compound & symmetry & case & method & remark & result & experimental value \\
\hline
ordered MgSe$_{0.625}$S$_{0.375}$ & I4/mmm & - & PET-OMAD-S+D3(BJ) (machine-learned potential) & - & cell volume per atom 18.4 A^3/atom & - \\
Eu$_2$Bi$_3$ & Immm & - & PBEsol & - & magnetization M 2.73 Bohr magnetons per atom & - \\
MgMoO$_4$ & I4$_1$/amd & - & HSEsol & - & calculated VBM–CBM gap 5.14 eV & MgMoO4 (C2/m): optical gap = 4.97 eV (the energy at which the edge's Urbach tails converge, from 100 to 500 K, by optical absorption, on a single crystal) \\
Al$_2$S$_2$IBr & Cm & - & HSE06+D3 & without LO-TO splitting & top zone-centre optical mode 499 cm^-1 & - \\
CsSnFBr$_2$ & P2$_1$/m & at 1.5 GPa & HSE06 & - & frequency of the lowest Γ-point optical mode (negative values denote imaginary frequencies) 19.34 cm^-1 & - \\
BaIrSiO$_6$ & P312 & - & r²SCAN & - & cell parameter a 4.977 Å; c-axis lattice parameter 5.807 Å; crystallographic density D$_x$ 6.047 g cm⁻³; average nearest-neighbor distance 1.906 Å; minimum first-shell coordination distance d$_{min}$ of O 1.793 Å; first-shell O bond distance (max.) 1.932 Å & - \\
Y$_4$ZnSi$_3$ & P4/mmm & - & r²SCAN & - & DOS within ~0.2 eV of E$_F$ 0.723 states/eV per atom & - \\
AcSBr & P4/nmm & - & HSE06 & - & Debye temperature derived from elastic moduli 179.0 K & - \\
CaAuC2 & Amm2 & on the lattice of CaNiC2 & vdW-DF3-opt1 & - & calculated VBM–CBM gap 0.00 eV & - \\
ScSi$_2$NbO$_8$ & I-4m2 & - & PBEsol & - & Debye temperature derived from elastic moduli 759.7 K & - \\
zinc-blende ZnSe & F-43m & +1% uniaxial strain along [110] & r²SCAN & - & average lattice thermal conductivity at 300 K 18.18 W/m-K; mean phonon thermal conductivity κ$_{ph}$ at 300 K, excluding phonon-isotope scattering 19.32 W/m-K & unstrained ZnSe (F-43m): thermal conductivity = 19 W/(m K) (300 K) \\
Li$_3$SbS$_4$ & I-42m & - & PBEsol & without LO-TO splitting & top zone-centre optical mode 392 cm^-1 & - \\